formula & symmetry & system & theory & remark & result & measured \\
\hline
ordered Si1.5Ge0.5C & Cc, no. 9 & -1.2% (001) biaxial strain & r2SCAN & - & lattice constant a 5.739 Å; lattice constant b 9.964 Å; lattice constant c 5.744 Å; density 3.856 g/cm³; mean distance to the nearest neighbour 1.964 Å; shortest distance from Si to its first shell of neighbours 1.892 Å & - \\
h-boron nitride & P6_3/mmc, no. 194 & -2% (0001) biaxial strain & rev-vdW-DF2 & - & strain normal to the (0001) plane -0.354 % & - \\
TiMo2S4Se2 & - & sheet & PBE & - & mean distance to the nearest neighbour 2.430 Å; height between the outermost atoms 3.541 Å; lattice constant a 3.276 Å; lattice constant b 17.29 Å; mean distance from the Mo site to its 6 nearest neighbours 2.495 Å & - \\
zirconium(IV) nitride & Fd-3m, no. 227 & - & WC & - & volume 13.3 Å³ per atom & Zr3N4 (I-43d): volume = 10.94 Å³/atom (diffraction) \\
SnSTe & - & 2D form & LDA & doubtful & work function 5.26 eV & - \\
TaCrAlC & P6_3mc, no. 186 & - & PBE & doubtful: it includes the strain energy of another functional's geometry & formation energy -0.33 eV per atom & - \\
AgInSe2 & P4/nmm & -3% biaxial strain in the (001) plane & RPBE & - & density of states within about 0.2 eV of the Fermi level 0.217 states/eV per atom & - \\
SnTiSi2O8 & I-4m2, no. 119 & - & PBEsol & - & bulk modulus 221 GPa & - \\